First-principles data

Q: What does BLYP give for AuIn₂ (space group Fm3̄m, no. 225)?
A: The longitudinal speed of sound is 2.38 km/s, the transverse speed of sound is 1.17 km/s and the Debye temperature is 129 K.
Measurements on it find a Debye temperature of 187 K (CaF2 type, calorimetric, extrapolated to 0 K).

Q: What does RPBE give for rocksalt sodium fluoride (space group Fm3̄m, no. 225) (remark: without LO-TO splitting)?
A: The highest zone-center phonon frequency is 197 cm⁻¹.
Measurements on NaF (Fm-3m) find a highest zone-centre phonon of 250.5 cm⁻¹.

Task: estimate the GGA-PBE result for potassium triborate (space group P2₁/c, no. 14).
Answer: lattice constant a 9.514 Å, lattice constant b 6.725 Å, lattice constant c 21.364 Å and cell angle β 94.01 degrees

Q: What does optB86b-vdW give for corundum-type divanadium trioxide?
A: The elastic constant C33 is 357 GPa, the elastic constant C44 is 137 GPa and the elastic constant C66 is 85.6 GPa.
Measurements on V2O3 (R-3c) find a C33 of 316 GPa (high-temperature metallic phase, 298 K) and a C44 of 80 GPa (trigonal, single crystal, 293 K, ultrasonic).

Q: What does an optimally tuned hybrid with spin-orbit coupling give for B1 barium monoselenide (cell and ions relaxed in r2SCAN+rVV10)?
A: The theoretical band gap is 3.45 eV.
In the lab, BaSe (Fm-3m) shows a band gap of 3.58 eV.

Q: What does GGA-PBE give for löllingite-type ruthenium diarsenide?
A: The formation energy is -0.38 eV per atom.

Q: What does HSEsol give for olivine dicobalt silicate?
A: The volume is 10.2 Å³ per atom.
Measurements on it find a volume of 10.51 Å³/atom (55 K, diffraction).

Q: What does DD-RSH-CAM with spin-orbit coupling give for melilite-type Sr₂CdGe₂OS₆ (r2SCAN-optimized structure)?
A: The theoretical band gap is 4.49 eV.
Measurements on it find a band gap of 3.13 eV (tetragonal).

Q: What does optB86b-vdW give for alpha-Sr3(PO4)2 (space group R-3m)?
A: The theoretical least direct gap is 5.85 eV.

Q: What does vdW-DF3-opt2 give for gamma-CuI (space group F-43m)?
A: The isotropic shear modulus is 14.2 GPa, the isotropic Young's modulus is 38.5 GPa, the isotropic Poisson's ratio is 0.354, the elastic constant C11 is 54.6 GPa, the elastic constant C12 is 38.5 GPa and the elastic constant C13 is 38.5 GPa.
In the lab, it shows a C11 of 45.1 GPa (sphalerite) and a C12 of 30.7 GPa (sphalerite).

Q: What does optB88-vdW give for hexavanadium tridecaoxide (space group C2/m, no. 12)?
A: The spin moment of V is 0.72 μB and the spin moment of O is 0.11 μB.

Task: estimate the HSEsol result for tricesium arsenide (space group P6₃cm, no. 185).
Answer: volume 45.5 Å³ per atom
As measured, it has a volume of 46.77 Å³/atom (293 K, diffraction).

Q: What does r²SCANh give for TlInP₂Se₆ (space group P1̄, no. 2)?
A: The volume is 28.2 Å³ per atom.
Experiment gives TlInP2Se6 (P-1) a volume of 26.06 Å³/atom (175 K, diffraction).

Q: What does BEEF-vdW give for vanadium oxymonochloride (space group Pmmn, no. 59)?
A: The lattice constant a is 3.384 Å, the lattice constant b is 3.758 Å and the lattice constant c is 8.280 Å.
Experimentally, it has a = 3.77, b = 3.297, c = 7.907 Å (orthorhombic Pmmn, paramagnetic, 150 K, neutron powder diffraction, on the paper's own axes).

Q: What does revPBE+D3 give for hexagonal Ce₃Al?
A: The volume is 23.5 Å³ per atom.
Experimentally, Ce3Al (P63/mmc) has a volume of 29.27 Å³/atom (diffraction).

Task: estimate the DFT-LDA result for triclinic thallium antimony disulfide (remark: of the electrons alone, at long wavelengths).
Answer: refractive index 3.77 and birefringence 0.616

Task: estimate the r²SCAN+rVV10 result for FeSi-type RuGe.
Answer: theoretical band gap 0.19 eV
When it is measured, the band gap is 0.15 eV (B20 cubic, ceramic, electrical resistivity).

Q: What does HSE06+D3 give for YGG (space group Ia3̄d, no. 230) (remark: of the electrons alone, at long wavelengths)?
A: The refractive index is 1.91 and the birefringence is 0.000.
In the lab, Y3Ga5O12 (Ia-3d) shows a refractive index of 1.93 (single crystal, at 633 nm).

Task: estimate the r2SCAN meta-GGA result for Li₃NiCoMnO₆ (space group C2, no. 5).
Answer: lattice constant a 4.952 Å, lattice constant b 8.545 Å, lattice constant c 5.001 Å and cell angle β 109.38 degrees

Q: What does vdW-DF-cx give for rock-salt YbSe (space group Fm-3m)?
A: The formation energy is -2.01 eV per atom.
As measured, it has a formation enthalpy of -443.9 kJ/mol (298 K).

Task: estimate the HSEsol result for CuFeS2 (space group I-42d) (remark: the highest of several in any direction).
Answer: LO phonon at Γ 405 cm⁻¹

Q: What does r²SCAN+D3 give for Re₂C (space group P6₃/mmc, no. 194)?
A: The elastic constant C33 is 1015 GPa, the elastic constant C44 is 273 GPa and the elastic constant C66 is 272 GPa.

Task: estimate the HSE06+D3 result for wurtzite cadmium(II) selenide.
Answer: volume 27.8 Å³ per atom
Experimentally, it has a volume of 28.05 Å³/atom (diffraction).

Task: estimate the r²SCANh result for gadolinium scandium oxide (space group Pnma, no. 62) (r2SCAN-optimized structure).
Answer: theoretical least direct gap 5.83 eV

Q: What does BEEF-vdW give for calcium metagermanate perovskite (space group Pnma, no. 62)?
A: The isotropic shear modulus is 97.9 GPa, the isotropic Young's modulus is 243 GPa, the isotropic Poisson's ratio is 0.243, the elastic constant C11 is 277 GPa, the elastic constant C12 is 99.2 GPa and the elastic constant C13 is 87.7 GPa.
As measured, CaGeO3 (Pnma) has a shear modulus of 109 GPa (perovskite, isotropic aggregate).

Q: What does HSE06, corrected for spin-orbit coupling give for CsTa3O6(SeO3)2 (space group P-3m1)?
A: The theoretical least direct gap is 4.13 eV.

Q: What does BEEF-vdW give for spinel zinc chromite?
A: The lattice constant a is 8.431 Å.
Measurements on it find a = 8.327 Å (spinel, X-ray diffraction).

Task: estimate the optB88-vdW result for half-Heusler hafnium nickel stannide (space group F4̄3m, no. 216).
Answer: elastic constant C33 241 GPa, elastic constant C44 72.5 GPa and elastic constant C66 72.5 GPa

Task: estimate the OFR2 result for polydymite (trinickel tetrasulfide).
Answer: net magnetic moment 0.00 μB per atom

Q: What does r²SCAN+D4 give for YNiC₂ (space group Amm2, no. 38)?
A: The volume is 12.0 Å³ per atom.

Q: What does LC-ωPBE give for caesium iodate (space group R3m, no. 160) (r2SCAN-optimized structure)?
A: The theoretical least direct gap is 9.44 eV.
As measured, it has a band gap of 4.2 eV (powder).

Task: estimate the BEEF-vdW result for GdMnO3 (space group Pnma).
Answer: net magnetic moment 0.60 μB per atom